{"compound": "Zn2GaBiO6", "space_group": "R3", "method": "HSE06", "formation energy [eV per atom]": -1.34}
{"compound": "ordered Cd0.25Hg0.75S", "space_group": "P-43m", "method": "r2SCAN", "lattice constant a [Å]": 5.924, "density [g/cm³]": 6.730, "mean distance to the nearest neighbour [Å]": 2.557, "shortest distance from Hg to its first shell of neighbours [Å]": 2.570, "longest distance from Hg to its first shell of neighbours [Å]": 2.570}
{"compound": "SrPbTeO6", "space_group": "P312", "method": "r2SCAN", "bulk modulus [GPa]": 91}
{"compound": "CuBS2", "space_group": "P21", "system": "+0.75% uniaxial strain along [001]", "method": "HSE06", "lattice constant a [Å]": 3.931, "lattice constant b [Å]": 4.788, "lattice constant c [Å]": 6.943, "density [g/cm³]": 3.530, "mean distance to the nearest neighbour [Å]": 1.924, "shortest distance from Cu to its first shell of neighbours [Å]": 2.298}
{"compound": "IrF4", "space_group": "Fdd2", "system": "+1% biaxial strain in the (100) plane", "method": "MACE-MPA-0 (machine-learned potential)", "remark": "doubtful: it relaxed to a cell whose proportions differ from the given one's by over 8%", "volume [Å³ per atom]": 14.3}
{"compound": "AgAlTe2", "space_group": "I-42d", "system": "+1.5% biaxial strain in the (100) plane", "measured": "unstrained AgAlTe2 (I-42d): c = 11.85 Å", "method": "HSE06", "lattice constant c [Å]": 12.28, "density [g/cm³]": 5.200, "mean distance to the nearest neighbour [Å]": 2.684, "shortest distance from Al to its first shell of neighbours [Å]": 2.638, "longest distance from Al to its first shell of neighbours [Å]": 2.642, "strain normal to the (100) plane [%]": -1.815}
{"compound": "MnAu5Al", "space_group": "P4/mmm", "method": "SevenNet-l3i5 (machine-learned potential)", "bulk modulus [GPa]": 129}
{"compound": "IrCo2PtAl4", "space_group": "R-3m", "method": "HISS", "density of states within about 0.2 eV of the Fermi level [states/eV per atom]": 0.210, "spin polarisation near the Fermi level [%]": -0.12, "largest spin moment on one atom [μB]": 1.638}
{"compound": "ZnGa2GeO6", "space_group": "R3", "method": "WC", "hole mass (harmonic mean over directions) [m_e]": 1.969}
{"compound": "scheelite-type CaMoO4", "space_group": "I41/a", "measured": "a = 5.226, c = 11.43 Å (scheelite, 298 K, X-ray diffraction), density 4.23 g/cm³ (powellite, specific gravity of mineral)", "method": "HSE06", "lattice constant a [Å]": 5.247, "lattice constant c [Å]": 11.46, "density [g/cm³]": 4.210, "mean distance to the nearest neighbour [Å]": 1.881, "shortest distance from O to its first shell of neighbours [Å]": 1.765, "longest distance from O to its first shell of neighbours [Å]": 1.765}
{"compound": "La2Ni4ZnTl3", "space_group": "P-4m2", "method": "r2SCAN", "formation energy [eV per atom]": -0.16}
{"compound": "ordered In0.8Ga0.2N", "space_group": "I-4", "system": "-1.2% biaxial strain in the (001) plane", "method": "SOGGA11", "energy relative to the unstrained cell [meV/atom]": 1.834, "mean in-plane stress, positive in tension [GPa]": -1.621}
{"compound": "BaCr2O5", "space_group": "Pmmn", "system": "+4.5% uniaxial strain along [001]", "method": "HSE06", "volume [Å³ per atom]": 14.5}
{"compound": "AgGaSTe", "space_group": "Ima2", "system": "at 4.5 GPa", "method": "r2SCAN", "remark": "doubtful: two programs disagree under PBEsol", "volume [Å³ per atom]": 22.0}
{"compound": "Pb4Sn2S3Se3", "space_group": "Cm", "system": "-1% biaxial strain in the (100) plane", "method": "r2SCANh+SOC", "calculated band gap [eV]": 0.42}
{"compound": "Mg2Zn3Te2O3", "space_group": "P1", "method": "DD-r2SCANH", "calculated smallest direct gap [eV]": 2.145}